Simulation summary

Task: estimate the HSEsol result for a Ge dopant on an As site (Ge_As) in a sheet of AsP (dopant: Ge, 25%) (remark: doubtful).
Answer: computed largest Eg near the Fermi energy 0.799 eV, total magnetic moment per cell 0.500 Bohr magnetons and maximum local spin moment 0.119 Bohr magnetons

Q: What does HSE06+D3(BJ) give for an In dopant on a Sn site (In_Sn) in Hf₂ZrSnSe₈ (P3m1) (site fraction 1/4)?
A: The computed largest Eg near the Fermi energy is 0.878 eV, the computed E_gap (HOMO-LUMO) is 0.000 eV and the maximum local spin moment is 0.120 Bohr magnetons.

Q: What does GW (G₀W₀@r2SCAN) give for a Co dopant on a Ge site (Co_Ge) in monoclinic indium germanate (site fraction 1/8)?
A: The computed largest Eg near the Fermi energy is 3.345 eV and the computed E_gap (HOMO-LUMO) is 3.345 eV.
Measurements on undoped In2Ge2O7 (C2/m) find a band gap of 4.43 eV.

Q: What does M05-2X give for a neutral S vacancy defect (v_S) in BaZnS₂O₈ (P3̄) (36-atom simulation cell)?
A: The computed largest Eg near the Fermi energy is 6.422 eV, the computed E_gap (HOMO-LUMO) is 6.422 eV, the total magnetic moment per cell is 6 Bohr magnetons and the maximum local spin moment is 1.326 Bohr magnetons.

Q: What does HSE06 give for Ta substituting for Hf in a sheet of HfZr2S6 (1 in 4)?
A: The computed largest Eg near the Fermi energy is 1.383 eV.

Q: What does HSE06 give for a neutral H vacancy defect (v_H) (14-fold site) in Sr₇H₁₂Br₂ (P6̄) (63-atom simulation cell)?
A: The computed largest Eg near the Fermi energy is 2.564 eV, the computed E_gap (HOMO-LUMO) is 1.537 eV, the total magnetic moment per cell is 1 Bohr magnetons and the maximum local spin moment is 0.027 Bohr magnetons.

Task: estimate the SOGGA11-X result for a Ti dopant on a Bi site (Ti_Bi) in LaBiAl₂O₆ (R3) (site fraction 1/4) (remark: doubtful).
Answer: computed largest Eg near the Fermi energy 5.917 eV

Q: What does r2SCAN give for InGa₇PSb₇ (Cm)?
A: The computed largest Eg near the Fermi energy is 0.387 eV and the computed E_gap (HOMO-LUMO) is 0.387 eV.

Q: What does HSE06 give for Sc₂ZnO₄ spinel?
A: The computed largest Eg near the Fermi energy is 4.892 eV and the computed E_gap (HOMO-LUMO) is 4.892 eV.

Q: What does HSE06 give for a neutral N vacancy (next to 1 Al, 3 Sc and 2 Y) in YSc3Al2N6 (C2/m) (36-atom cell)?
A: The computed largest Eg near the Fermi energy is 0.687 eV and the computed E_gap (HOMO-LUMO) is 0.000 eV.

Q: What does TASK give for chalcopyrite silver indium sulfide (I4̄2d)?
A: The computed largest Eg near the Fermi energy is 1.468 eV and the computed E_gap (HOMO-LUMO) is 1.468 eV.
When it is measured, the band gap is 1.87 eV (chalcopyrite, direct).

Q: What does r2SCAN give for a P dopant on a S site (P_S) (next to 3 Cd and 1 Zn) in Cd₂HgZnS₄ (Pm) (dopant: P, 12.5%)?
A: The computed largest Eg near the Fermi energy is 0.943 eV and the computed E_gap (HOMO-LUMO) is 0.000 eV.

Q: What does r2SCAN give for neutral Li in an interstitial position (Liᵢ) in hexacyanocobaltic acid (CoC₆N₆H₃) (P3̄1m) (32-atom simulation cell)?
A: The computed largest Eg near the Fermi energy is 3.344 eV and the computed E_gap (HOMO-LUMO) is 0.000 eV.

Q: What does vdW-DF give for a Li dopant on a Sn site (Li_Sn) in 4H-tin disulfide (site fraction 1/8)?
A: The computed largest Eg near the Fermi energy is 0.431 eV and the computed E_gap (HOMO-LUMO) is 0.000 eV.
When undoped SnS2 (4-layer polytype, P63mc) is measured, the band gap is 2.22 eV (optical absorption).

Task: estimate the B3LYP result for neutral H in an interstitial position (Hᵢ) in K₃NaZn₂Sn₂ (Pm) (32-atom simulation cell) (remark: doubtful: the k-mesh, or the interpolation on it, may be too coarse).
Answer: computed largest Eg near the Fermi energy 0.378 eV and total magnetic moment per cell 1 Bohr magnetons

Task: estimate the HSE06 result for a Sb dopant on a Te site (Sb_Te) in InBiTe (Pnma) (site fraction 1/8) (remark: doubtful).
Answer: computed largest Eg near the Fermi energy 0.663 eV, total magnetic moment per cell 0.000 Bohr magnetons and maximum local spin moment 0.000 Bohr magnetons